According to MACE-MPA-0 (machine-learned potential), AlGa3Te6 (#148) has a volume per atom of 27.4 A^3/atom.

At the PET-MAD-S 1.6 (machine-learned potential) level, ThSi2-type yttrium disilicide (#141) shows a volume per atom of 19.2 A^3/atom. Experimentally, YSi2 (P6/mmm) has a volume of 17.53 Å³/atom (diffraction).

At the rVV10 level, CdTeMoO6 (#113) (+3% uniaxial strain along [110]) shows a volume per atom of 14.6 A^3/atom. Experimentally, unstrained CdTeMoO6 (P-421m) has a volume of 14.07 Å³/atom (293 K, diffraction).

According to r²SCAN+rVV10, TlPtF3 (#221) has a volume per atom of 16.0 A^3/atom.

At the DFT-PBEsol level, Mo2Co (#140) (-1.5% uniaxial strain along [110]) shows a volume per atom of 13.5 A^3/atom.

According to DFT-HSE06, RhPdIn2 (P4/mmm) (started as P4/mmm (form 2)) has a volume per atom of 16.9 A^3/atom.

At the DFT-HSE06 level, PbGe3SSe3 (#8) (-0.75% uniaxial strain along [010]) shows a volume per atom of 24.5 A^3/atom.

At the r²SCAN+D3(BJ) level, SbPOCl8 (#62) (at 0.5 GPa) shows a volume per atom of 25.1 A^3/atom. Experimentally, SbPOCl8 (Pnma) at ambient pressure has a volume of 26.86 Å³/atom (diffraction).

At the SevenNet-l3i5 (machine-learned potential) level, SrPtCu4 (#187) shows a volume per atom of 16.7 A^3/atom.

At the rVV10 level, silicon monotelluride (#5) (+1% uniaxial strain along [100]) shows a volume per atom of 31.3 A^3/atom.

According to DFT-PBEsol, Ti2W2C3 (R-3m) has a volume per atom of 11.3 A^3/atom.

According to DFT-r2SCAN, CaAl2S4 (I422) (-1.6% uniaxial strain along [100]) has a volume per atom of 21.9 A^3/atom.